LiScS2 (No. 156), +0.5% biaxial strain in the (0001) plane; PBE+D3(BJ); calculated minimum direct energy gap 1.544 eV
Li2CaGeO4 (I-42m); HSE06@PBE; calculated minimum direct energy gap 6.189 eV
CuPt-ordered InAlP2, +2.25% uniaxial strain along [11-20], other dimensions held; HSE06@PBE; calculated minimum direct energy gap 1.972 eV [experimental value: In0.5Al0.5P (zincblende random alloy, F-43m): smallest direct gap 2.6 eV (film, low-temperature optical absorption)]
SiGe (No. 166); PW91; calculated minimum direct energy gap 0.372 eV
BaTeF6 (No. 43), -1% uniaxial strain along [010]; HSE06@PBE; calculated minimum direct energy gap 7.161 eV
AgNO3 (No. 160); PBE0@PBE; calculated minimum direct energy gap 4.920 eV
LiBGeO4 (I-4); LDA; calculated minimum direct energy gap 4.785 eV
HfSiO4 (Cmmm), +4.5% shear strain between [010] and [100]; SCAN; calculated minimum direct energy gap 2.462 eV
CaC2-type BaO2, +1.8% shear strain between [001] and [100]; GGA-PBE; calculated minimum direct energy gap 2.337 eV
alpha-PbO (P4/nmm), -1.5% biaxial strain in the (001) plane; rev-vdW-DF2; calculated minimum direct energy gap 2.155 eV [experimental value: unstrained PbO (P4/nmm): smallest direct gap 2.84 eV (300 K, optical absorption)]
HfZrS4 (No. 10); GW (G0W0 from PBE); calculated minimum direct energy gap 1.723 eV
CuBiF4 (No. 166); HSE03; calculated minimum direct energy gap 2.486 eV
CsCaH3 (No. 221), +2% biaxial strain in the (111) plane, other dimensions held; GGA-PBEsol; calculated minimum direct energy gap 2.839 eV
Ba3ZnP2S (No. 123), at 0.5 GPa; GGA-PBE; calculated minimum direct energy gap 0.806 eV
GaAl2As3 (No. 44); rev-vdW-DF2; calculated minimum direct energy gap 1.367 eV
β-K2Hg3Ge2S8, +3% uniaxial strain along [100]; GGA-PBE; calculated minimum direct energy gap 2.129 eV
In2SeS (No. 6); PBEsol+D3(BJ); calculated minimum direct energy gap 0.412 eV
In2Ga3AlN6 (Pm), +1.5% biaxial strain in the (001) plane; HSE06@PBE; calculated minimum direct energy gap 1.552 eV
B1 LiCl, -2% uniaxial strain along [111]; GW (G0W0 from LDA); calculated minimum direct energy gap 8.927 eV [experimental value: unstrained LiCl (Fm-3m): band gap 9.4 eV]
SbVC2 (No. 186); HSE; calculated minimum direct energy gap 1.206 eV
BaSnO2 (No. 129); HSE06@PBE; calculated minimum direct energy gap 3.216 eV
PbBi2SnO6 (No. 155), at 7.5 GPa; PBE0@PBE; calculated minimum direct energy gap 2.310 eV
CdHgBr4 (P-4m2), -1% biaxial strain in the (001) plane; HSE; calculated minimum direct energy gap 2.667 eV
Cd3HgTe4 (No. 215), +2% biaxial strain in the (001) plane; HSE06@PBE; calculated minimum direct energy gap 1.015 eV [experimental value: Cd0.75Hg0.25Te (alloy, F-43m): optical gap 1.03 eV (film, electrodeposited, annealed at 300 C, optical absorption)]